DFT results

As2Se3 (arsenic triselenide) (R-3m), +2.4% equibiaxial strain in (0001) by rev-vdW-DF2 -> cell volume per atom 23.7 Å³/atom [lab value: unstrained As2Se3 (P21/c): volume 25.62 Å³/atom (diffraction)]
InGa4AlSb6 (P3m1), uniaxial [11-20] strain of -4.5%, laterally clamped by GGA-PBEsol (remark: without LO-TO splitting) -> highest phonon wavenumber at q = 0 (without LO–TO splitting) 332 cm-1
Ca2Cu2PAs (P-6m2), +1.6% uniaxial strain along [1-100], other dimensions held by r2SCAN meta-GGA -> mean nearest-neighbor separation 2.603 Å, minimum first-shell distance around P 2.371 Å, maximum distance from P to its first-shell neighbors 2.394 Å
SnGe3Si8 (P3m1) by HISS+SOC -> theoretical minimum direct band gap 1.072 eV
MgSc2Se4 (magnesium scandium selenide) (R-3m) by mTASK -> effective mass of electrons 1.43 mₑ
ZrCuZn2 (F-43m) by r2SCAN meta-GGA -> cell volume per atom 15.2 Å³/atom
In2AlGaTe4 (I-42m) by HSE06 hybrid DFT -> ΔH_f -0.43 eV per atom
PtNiSi2 (Pmn21) by r2SCAN meta-GGA -> theoretical VBM–CBM gap 0.00 eV